{"compound": "Cs2NiBrCl5", "space_group": "I4mm, tetragonal", "system": "(001) in-plane biaxial strain of +2.4%, no out-of-plane cell relaxation", "method": "sX-LDA", "theoretical smallest direct gap [eV]": 1.609}
{"compound": "Cs3TaO2S2", "space_group": "Imm2, orthorhombic", "method": "PBEsol", "theoretical smallest direct gap [eV]": 3.053}
{"compound": "Cd2Zn3Se3Te2", "space_group": "R3m, rhombohedral", "method": "HSE06", "theoretical smallest direct gap [eV]": 0.836}
{"compound": "cubic Ba2BiTaO6", "space_group": "Fm-3m", "system": "at 5 GPa", "observed": "Ba2BiTaO6 (R-3): band gap 3.2 eV (film, 40 nm, optical absorption)", "method": "MVS", "theoretical smallest direct gap [eV]": 2.744}
{"compound": "Ge2ZrF8", "space_group": "C2/m", "method": "revM06", "theoretical smallest direct gap [eV]": 7.669}
{"compound": "SbCl5", "space_group": "P6_3/mmc, hexagonal", "method": "HSE06+D3", "theoretical smallest direct gap [eV]": 3.167}
{"compound": "ZnHgSSe", "space_group": "P3m1, trigonal", "system": "(10-10) in-plane biaxial strain of -4.5%, no out-of-plane cell relaxation", "method": "evGW0@r2SCAN", "theoretical smallest direct gap [eV]": 1.448}
{"compound": "HgGe2O5", "space_group": "P-1, triclinic", "method": "r2SCAN", "theoretical smallest direct gap [eV]": 1.818}
{"compound": "α-NbO2", "space_group": "I41/a", "method": "HISS+SOC", "theoretical smallest direct gap [eV]": 2.083}
{"compound": "Na2PbSiSe4", "space_group": "I-42m, tetragonal", "method": "HSE06", "theoretical smallest direct gap [eV]": 2.914}
{"compound": "C7H6N4Se3", "space_group": "P-1, triclinic", "method": "rVV10", "theoretical smallest direct gap [eV]": 1.432}
{"compound": "BeHgZn2Te4", "space_group": "R3m", "method": "PBEsol", "theoretical smallest direct gap [eV]": 0.538}
{"compound": "Sn4SeS3", "space_group": "Pm", "observed": "SnS0.75Se0.25 (alloy, orthorhombic, Pnma): smallest direct gap 1.2 eV (film, UV-Vis transmission)", "method": "r2SCAN", "theoretical smallest direct gap [eV]": 0.757}
{"compound": "SiGe7", "space_group": "P-4m2, tetragonal", "system": "+1.5% axial strain in the [001] direction", "method": "HSE06", "theoretical smallest direct gap [eV]": 0.960}
{"compound": "HfZr2S4Se2", "space_group": "P-3m1", "method": "LDA", "theoretical smallest direct gap [eV]": 1.150}
{"compound": "LaInOSe2", "space_group": "P4/nmm", "method": "PBE0", "theoretical smallest direct gap [eV]": 2.551}
{"compound": "Ga2AlPTe3", "space_group": "Cm, monoclinic", "system": "lattice fixed to that of Ga2AlPSe3", "method": "HSE06", "theoretical smallest direct gap [eV]": 0.759}
{"compound": "ScAsO3", "space_group": "R3m", "method": "r2SCAN", "theoretical smallest direct gap [eV]": 4.877}
{"compound": "Zr3TiS8", "space_group": "R-3m", "system": "at 4 GPa", "method": "HSE06+D3", "theoretical smallest direct gap [eV]": 0.771}
{"compound": "Sn4Ge10SiC", "space_group": "P1, triclinic", "system": "(001)-plane biaxial strain: -2.25%", "method": "HSE06", "theoretical smallest direct gap [eV]": 0.174}
{"compound": "InAl5P2As4", "space_group": "P3m1, trigonal", "system": "(0001)-plane biaxial strain: -0.5%", "method": "DD-PBE0", "theoretical smallest direct gap [eV]": 1.816, "median photon energy hν for optical transitions [eV]": 5.000}
{"compound": "MgPb2ZnTe4", "space_group": "Pmm2", "method": "HSE06", "theoretical smallest direct gap [eV]": 1.306}
{"compound": "Sc3Ag3Te2Se4", "space_group": "C2/m, monoclinic", "system": "shear strain of +3.38% between the [001] and [010] directions", "method": "r2SCAN", "theoretical smallest direct gap [eV]": 1.222}
{"compound": "Hg3Zn5S6Te2", "space_group": "P3m1, trigonal", "system": "-0.5% axial strain in the [0001] direction", "method": "r2SCAN", "theoretical smallest direct gap [eV]": 0.160}